First-principles data

## D022 titanium trialuminide in I4/mmm, tetragonal
EAM (force field) results
remark: doubtful: it relaxed to a cell whose proportions differ from the given one's by over 8%
atomic volume: 17.1 Å³ per atom

## CsCl-type MgRh in Pm-3m, cubic
MACE-MPA-0 (machine-learned potential) results
atomic volume: 15.4 Å³ per atom
lab value: volume 14.88 Å³/atom (diffraction)

## Os (osmium) in P6_3/mmc, hexagonal, (0001) in-plane biaxial strain of +0.8%
r²SCAN results
atomic volume: 14.2 Å³ per atom
lab value: unstrained Os (P63/mmc): volume 13.99 Å³/atom (diffraction)

## AlBAs2 in R3m, rhombohedral
PBEsol results
atomic volume: 18.2 Å³ per atom

## B1 scandium(III) nitride, (001) in-plane biaxial strain of -3.6%
PBEsol results
atomic volume: 10.5 Å³ per atom
lab value: unstrained ScN (Fm-3m): volume 10.94 Å³/atom (diffraction)

## antifluorite dimagnesium stannide, at p = 2 GPa
PBEsol results
atomic volume: 24.5 Å³ per atom
lab value: Mg2Sn (Fm-3m) at ambient pressure: volume 25.80 Å³/atom (diffraction)

## ordered HgSe0.5S0.5 in P-4m2, tetragonal
WC results
atomic volume: 27.9 Å³ per atom

## SrAlSiH in P3m1, trigonal, (0001) in-plane biaxial strain of -0.75%
PBE results
atomic volume: 19.0 Å³ per atom

## ordered LiMg0.5Zn0.5As in P-4m2, tetragonal
PBEsol results
atomic volume: 18.2 Å³ per atom

## O3-lithium cobalt dioxide, at p = 10 GPa
PBE results
atomic volume: 7.8 Å³ per atom
lab value: LiCoO2 (R-3m) at ambient pressure: volume 8.04 Å³/atom (298 K, diffraction)

## L12 ZrIr3 in Pm-3m, cubic
vdW-DF2 results
atomic volume: 16.9 Å³ per atom
lab value: volume 15.33 Å³/atom (diffraction)

## AuIn2 in Fm-3m, +1.6% biaxial strain in the (001) plane
r²SCAN results
atomic volume: 24.0 Å³ per atom
lab value: unstrained AuIn2 (Fm-3m): volume 22.91 Å³/atom (diffraction)